Simulation summary

* CuLu₂NaO₄ in I4̄m2: MACE-MPA-0 (machine-learned potential) (remark: without LO-TO splitting) highest phonon wavenumber at q = 0 (without LO–TO splitting) 438 1/cm
* ordered In₀.₅Al₀.₅N in P3m1: r2SCAN elastic constant C33 329.6 GPa, elastic constant C44 62.85 GPa
* CeO₂ in I4₁/amd: PBEsol G_VRH 19.50 GPa, E_VRH 55.70 GPa, energy relative to the fluorite phase 226.8 meV atom⁻¹; vs experiment: CeO2 (cubic fluorite, Fm-3m): shear modulus = 82.7 GPa (ceramic, ultrasonic shear sound speed and XRD density); CeO2 (fluorite, Fm-3m): Young's modulus = 249 GPa (polycrystal, 298 K)
* ordered Hf₀.₅Zr₀.₅O₂ in Pc, biaxially strained by -1.5% in the (001) plane: PBEsol strain energy per atom 7.782 meV atom⁻¹, half-trace of the in-plane stress tensor (compression negative) -7.404 GPa
* GeMgN₂ in R3m, 5 GPa: GW (G₀W₀@PBE) calculated lowest direct bandgap 1.494 eV; vs experiment: GeMgN2 (Pna21): band gap = 4.28 eV (film, optical transmittance)
* GeO₆Si₂ in C222, biaxially strained by +2.4% in the (100) plane: PBEsol strain energy per atom 8.378 meV atom⁻¹, half-trace of the in-plane stress tensor (compression negative) 4.018 GPa
* 1T-HfSe₂: r2SCAN+rVV10 (remark: without LO-TO splitting) highest phonon wavenumber at q = 0 (without LO–TO splitting) 222 1/cm
* SrSnO3 in Pm-3m, on the lattice of BaSnO3: PET-OMAD-S (machine-learned potential) polycrystalline P-wave velocity 6.157 km s⁻¹, polycrystalline transverse sound velocity 3.670 km s⁻¹, Debye temperature derived from elastic moduli 501.3 K